Calculated properties

Compound	Space group	Case	Functional	Remark	Volume [Å³ per atom]	measured
BeCd2Zn2Te5	R3m	-	DFT (r2SCAN)	-	30.0	-
Ba5Se4Te	I4/m	-	hybrid DFT (HSE06)	-	38.0	-
La3ZnIn2	P4/mmm	-	DFT (LDA)	-	27.5	-
Al2BiSbTe4	P2/m	-	AM05	-	27.1	-
La4Sc2O9	P3m1	-	DFT-PBEsol	-	14.3	-
paraelectric barium monoaluminate	-	-	rigid-ion Morse (force field)	-	14.8	volume 14.88 Å³/atom (diffraction)
Ba2ZnGe	Fm-3m	-	PBEsol+SOC	-	31.2	-
YScSe2	Cm	-	DFT-PBEsol	-	21.5	-
BaPtP2	P2/m	-	BEEF-vdW	-	23.9	-
ZnIn2GeO6	R-3	-	PET-OMat-S+D3(BJ) (machine-learned potential)	-	11.3	-
nickel monoboride	Pnma	-	TM	-	7.9	NiB (Cmcm): volume 8.02 Å³/atom (diffraction)
zinc-blende MgSe	F-43m	+1.2% biaxial strain in the (111) plane	r2SCAN+D3(BJ)	-	26.2	-
Ba2Lu2O5	P4/mmm	at p = 12 GPa	r2SCAN+SOC	-	15.5	-
K2ThCu2S4	C2/m	+1.5% biaxial strain in the (100) plane	DFT-PBEsol	-	22.9	-
TiSiC2	R3m	-1% uniaxial strain along [0001]	SOGGA	-	11.5	-
Zn3HgS4	P-43m	-	WC	-	20.7	-
Ge3Se2Te	P21/m	-	MACE-MPA-0 (machine-learned potential)	doubtful: the cell's symmetry or starting geometry may have kept it from a lower structure	24.4	-
B2PAs	P-4m2	-	DFT (r2SCAN)	-	12.6	-
Ti3MoC2As2	P3m1	-	DFT (r2SCAN)	-	13.2	-
Cs3AgTe	P63/m	-	SOGGA	-	45.8	-
Ca2MgIn3Zn6	I4mm	-	PET-OMAD-S (machine-learned potential)	-	20.4	-
Cd6Zn2SSe7	P3m1	-	DFT (LDA)	-	25.5	-
LaAuCdSb2	P3m1	-	AM05	-	29.3	-
Sb2AlAs3	P-3m1	-	rSCAN	-	22.4	-